{"formula": "trigonal Bi₂SrO₆", "sg": "P3̄1m", "case": "-3% strain applied along the [0001] axis", "xc": "GGA-PBEsol", "strain energy [meV per atom]": 3.202, "tension-positive uniaxial stress [GPa]": -1.882}
{"formula": "orthorhombic Ge₂TeSe", "sg": "Pmc2₁", "xc": "rVV10", "frequency of the lowest Γ-point optical mode (negative values denote imaginary frequencies) [1/cm]": 16.67}
{"formula": "monoclinic CdZnMg₄O₆", "sg": "Pm", "case": "(001) in-plane biaxial strain of -0.5%", "xc": "r2SCAN meta-GGA", "calculated bandgap [eV]": 3.22}
{"formula": "tetragonal AlGaAs₂", "sg": "P4̄m2", "xc": "GGA-PBEsol", "a [Å]": 4.015, "unit cell dimension c [Å]": 11.32, "crystal density [g/cm³]": 4.488, "mean distance to the closest neighbouring atom [Å]": 2.455}
{"formula": "tetragonal AgCoMg₂", "sg": "P4/mmm", "xc": "r2SCAN meta-GGA", "mean Fermi velocity ⟨v_F⟩ [10⁵ m/s]": 5.082}
{"formula": "ScB5P6", "sg": "P-62m", "case": "on the lattice of AlB5P6", "xc": "GFN1-xTB (tight binding)", "D(E) averaged from about 0.4 eV below to about 0.4 eV above E_F [states/eV per atom]": 0.496}
{"formula": "tetragonal GaAlCu₂S₄", "sg": "I4̄", "case": "(001) in-plane biaxial strain of -3%", "xc": "PBE0", "calculated lowest direct band-gap energy E_dir [eV]": 3.211}
{"formula": "tetragonal ZnMgO₂", "sg": "P4/mmm", "case": "ε = -2.4% along [110], all other strain components zero", "xc": "rigid-ion Morse (force field)", "strain energy [meV per atom]": 5.816, "tension-positive uniaxial stress [GPa]": -8.839}
{"formula": "cubic CsI (caesium iodide)", "sg": "Fm3̄m", "case": "(001) in-plane biaxial strain of +1.5%", "xc": "PBE+D3(BJ)+SOC", "electron band mass [m₀]": 0.33, "measured": "unstrained CsI (CsCl type, Pm-3m): electron mass = 0.42 m_e (band mass, not polaron mass)"}
{"formula": "monoclinic Ge₂As₂S₂Te₃", "sg": "Cm", "xc": "DFT-LDA", "remark": "doubtful: the gap is so narrow that the bands may be crossed or inverted", "calculated lowest direct band-gap energy E_dir [eV]": 0.352}
{"formula": "Mo (molybdenum)", "xc": "DFT-LDA", "crystal density [g/cm³]": 10.63, "mean distance to the closest neighbouring atom [Å]": 2.690, "a [Å]": 3.106, "mean distance d_avg of the 8 nearest atoms from the Mo site [Å]": 2.690, "measured": "density = 10220 kg/m³, or 10.22 g/cm³ (>99% pure), a = 3.147 Å (bcc, standard value)"}
{"formula": "rhombohedral K₃SbTe₄", "sg": "R3c", "xc": "GGA-PBE", "hole effective mass (harmonic mean over directions) [m₀]": 0.945}
{"formula": "rhombohedral NbTaLi₂Se₆", "sg": "R3", "xc": "GGA-PBEsol", "ΔE_f [eV/atom]": -0.77}
{"formula": "rhombohedral CdGeCO", "sg": "R3m", "xc": "GGA-PBEsol", "mean atomic volume [Å³/atom]": 15.0}
{"formula": "rock salt scandium monobismuthide", "xc": "GGA-PBEsol", "mean atomic volume [Å³/atom]": 26.2}
{"formula": "NbRu", "sg": "P4/mmm", "xc": "PET-OMat-S (machine-learned potential)", "mean atomic volume [Å³/atom]": 16.1, "measured": "volume = 15.21 Å³/atom (diffraction)"}
{"formula": "tetragonal HgMgS₂", "sg": "P4̄m2", "case": "at the lattice parameters of CdHgS₂", "xc": "HSE06 hybrid DFT", "calculated bandgap [eV]": 1.85}
{"formula": "tetragonal Y₂Ti₂O₅S₂ (yttrium titanium oxysulfide)", "sg": "I4/mmm", "xc": "r2SCAN meta-GGA", "calculated bandgap [eV]": 1.18, "measured": "band gap = 1.9 eV (Ruddlesden-Popper type layered perovskite, tetragonal, powder, UV-vis diffuse reflectance spectroscopy)"}
{"formula": "orthorhombic Cu₂CsBr₃", "sg": "Cmcm", "case": "at 1 GPa", "xc": "GGA-PBEsol", "a [Å]": 9.465, "lattice parameter b [Å]": 11.93, "unit cell dimension c [Å]": 5.557, "crystal density [g/cm³]": 5.290, "mean distance to the closest neighbouring atom [Å]": 2.615, "shortest Cu–neighbor distance in the first coordination shell [Å]": 2.424, "measured": "Cu2CsBr3 (Cmcm): a = 9.871, b = 12.348, c = 5.813 Å (diffraction, on the paper's own axes)"}
{"formula": "beta-Si3N4", "sg": "P63/m", "case": "+0.8% uniaxial strain along [0001]", "xc": "GGA-PBE", "mean atomic volume [Å³/atom]": 10.7, "measured": "unstrained Si3N4 (P63/m): volume = 10.42 Å³/atom (diffraction)"}
{"formula": "monoclinic AlTaO₄ (aluminum orthotantalate)", "sg": "C2/m", "xc": "r2SCAN meta-GGA", "hole effective mass (harmonic mean over directions) [m₀]": 2.665}
{"formula": "trigonal Ga₂InAlO₆", "sg": "P3̄m1", "case": "biaxially strained by +1% in the (0001) plane, cell otherwise fixed", "xc": "HSE06 hybrid DFT", "calculated bandgap [eV]": 3.73}
{"formula": "rhombohedral ZnCdSe₂", "sg": "R3m", "case": "(0001) in-plane biaxial strain of +4.5%", "xc": "HSE06@PBE", "calculated bandgap [eV]": 1.28, "measured": "unstrained ZnCdSe2 (alloy, F-43m): band gap = 2.1 eV (experimental value quoted from Adachi's 2009 compilation)"}
{"formula": "Sn3Ge3N8", "sg": "Imm2", "xc": "GGA-PBEsol", "crystal density [g/cm³]": 7.008, "mean distance to the closest neighbouring atom [Å]": 1.996, "a [Å]": 6.102, "lattice parameter b [Å]": 6.161, "unit cell dimension c [Å]": 8.648, "mean first-shell distance ⟨R⟩ for the Sn site [Å]": 2.120}